[PBEsol] As2 Ba1 Cd1 Sr1 (space group Cmc21, no. 36): computed energy band gap = 0.58 eV
[PET-OMat-S (machine-learned potential)] (110)-oriented Ag1 Au1 Sr1 surface (space group Pnma, no. 62), slab thickness = 6.0 Å: E_surf = 0.65 J m-2
[r2SCAN] NbAu2 (space group Cmcm): heat of formation = -0.12 eV/atom
[HISS] MnAu8Cu2 (space group C2/m): magnetic moment per atom = 0.41 μB/atom
[HISS] Ti2Rh3, (001) film, about 8 Å thick: density of states N(E) averaged over approximately E_F ± 0.2 eV = 0.753 states/eV per atom
[PET-OMat-S (machine-learned potential)] (110)-oriented Au1 Bi1 Sr1 surface (space group F-43m, no. 216), slab thickness = 7.5 Å: E_surf = 0.47 J m-2
[r²SCAN+rVV10] As3 Rb2 (space group Fmmm, no. 69), Va_Rb^{0} (10-fold site), supercell of 30 atoms (remark: doubtful: the moment doesn't fit the electron count, so bands are partly filled on this k-mesh): cell spin magnetic moment = 0.703 μ_B, maximum local spin moment = 0.061 μ_B
[r²SCAN+D3(BJ)] CdBiS2Cl (space group C2/m), (010) surface, 7.9 Å film: E_surf = 0.48 J m-2
[rVV10] Hf3 Se5 Sn2 Te5 (space group P1, no. 1), Va_Se^{0} (site 5 of 5), 30-atom host supercell, chemical potentials taken from the elemental phases: formation energy E_f = 2.80 eV
[LDA] Al2 B1 P3 (space group Imm2, no. 44): computed minimum direct energy gap = 1.025 eV
[GAM] Au2CuSn4 (space group C2/m), (110) surface, 11.6 Å film: density of states N(E) averaged over approximately E_F ± 0.2 eV = 0.424 states/eV per atom
[AM05] Sr2Ni4Mg5Zn (space group Cmmm) (remark: doubtful: it includes the strain energy of another functional's geometry): SrNi2Zn3–SrNi2Mg3 mixing energy (P6/mmm endmembers as reference) = 0.730 meV/atom
[HSE06] (110)-oriented Al1 Ti5 Zn4 surface (space group P4/mmm, no. 123), slab thickness = 4.0 Å: computed energy band gap = 0.00 eV
[r2SCAN] C4 Mo2 Ti1 Zr1 (space group P-1, no. 2), Nb_Zr, 1 in every 4 substituted: density of states N(E) averaged over approximately E_F ± 0.4 eV = 0.308 states/eV per atom
[PBEsol] (0001)-oriented chrome carbide surface (space group R-3c, no. 167), slab thickness = 4.5 Å: vacuum work function = 5.62 eV
[HSE06] (100)-oriented Ba2 Cd2 Cu2 S5 surface (space group C2/m, no. 12), slab thickness = 13.2 Å: computed energy band gap = 2.23 eV [expt.: bulk Ba2 Cd2 Cu2 S5 (C2/m): band gap 2.21 eV (UV-vis diffuse reflectance)]
[PBEsol] Ag1 Al2 Au1 (space group P-1, no. 2): density of states N(E) averaged over approximately E_F ± 0.4 eV = 0.219 states/eV per atom
[WC] As4 Au4 C8 Ta1 Zr15 (space group P3m1, no. 156): density of states N(E) averaged over approximately E_F ± 0.4 eV = 0.540 states/eV per atom
[HISS] Au1 Cu5 Sn6 (space group P-31m, no. 162): density of states N(E) averaged over approximately E_F ± 0.4 eV = 0.262 states/eV per atom
[r2SCAN] Ba1 Cu1 Ga2 (space group Cmcm, no. 63): lattice parameter a = 4.133 Å, unit-cell edge length b = 12.34 Å, unit cell dimension c = 7.163 Å, density = 6.189 g/cm^3, average nearest-neighbor distance ⟨d_NN⟩ = 2.711 Å, minimum interatomic distance = 2.485 Å
[optB88-vdW] (100)-oriented Ca2 Ir1 Pd1 Zn1 surface (space group Imm2, no. 44), slab thickness = 6.2 Å (remark: doubtful): density of states N(E) averaged over approximately E_F ± 0.2 eV = 0.602 states/eV per atom
[PBEsol+SOC] Al7 Cr1 (space group Fm-3m, no. 225), N_i^{0}, supercell of 32 atoms (remark: doubtful): cell spin magnetic moment = 10.94 μ_B
[r2SCAN] (010)-oriented Ge1 Hf1 surface (space group Cmcm, no. 63), slab thickness = 10.0 Å: density of states N(E) averaged over approximately E_F ± 0.2 eV = 0.536 states/eV per atom
[SOGGA] (110)-oriented Ag4 Ni1 Sc5 surface (space group P4/mmm, no. 123), slab thickness = 9.3 Å (remark: doubtful: it includes the strain energy of another functional's geometry): E_surf = 1.32 J m-2